Ca7PtGa16Se16S16 (P2); r2SCANh; calculated minimum vertical gap between the valence and conduction bands: 3.02 eV; density: 4.19 g/cm^3; energy above the convex hull of competing phases: 40 meV/atom
LiCrGeO4 (P4122); r2SCAN+U; calculated minimum vertical gap between the valence and conduction bands: 3.43 eV
Pa3Co3Sb4 (I-43d); HSE06; calculated minimum vertical gap between the valence and conduction bands: 1.18 eV; calculated electronic band gap E<sub>g</sub> with SOC included: 0.98 eV
BiAsO3 (P212121); HSE06; calculated minimum vertical gap between the valence and conduction bands: 3.70 eV; calculated electronic band gap E<sub>g</sub> with SOC included: 2.81 eV
Cd<sub>2</sub>HfO<sub>4</sub> (P4<sub>1</sub>22, No. 91); HSE06; calculated minimum vertical gap between the valence and conduction bands: 3.26 eV; calculated electronic band gap E<sub>g</sub> with SOC included: 3.25 eV
Al<sub>16</sub>Li<sub>16</sub>Se<sub>39</sub>Zn<sub>8</sub> (P1, No. 1); HSE06; calculated minimum vertical gap between the valence and conduction bands: 3.24 eV; calculated electronic band gap E<sub>g</sub> with SOC included: 3.20 eV
SrMnO3 (Pm-3m); HSE06; calculated minimum vertical gap between the valence and conduction bands: 1.98 eV; density: 5.86 g/cm^3; energy above the convex hull of competing phases: 48 meV/atom; vs measured: SrMnO3 (4H hexagonal perovskite, P63/mmc): band gap = 2.5 eV (film, UV-Vis transmission)
Bi<sub>4</sub>In<sub>7</sub>S<sub>18</sub>Tl (Pm, No. 6); HSE06+D3; calculated minimum vertical gap between the valence and conduction bands: 2.42 eV; density: 5.94 g/cm^3; energy above the convex hull of competing phases: 19 meV/atom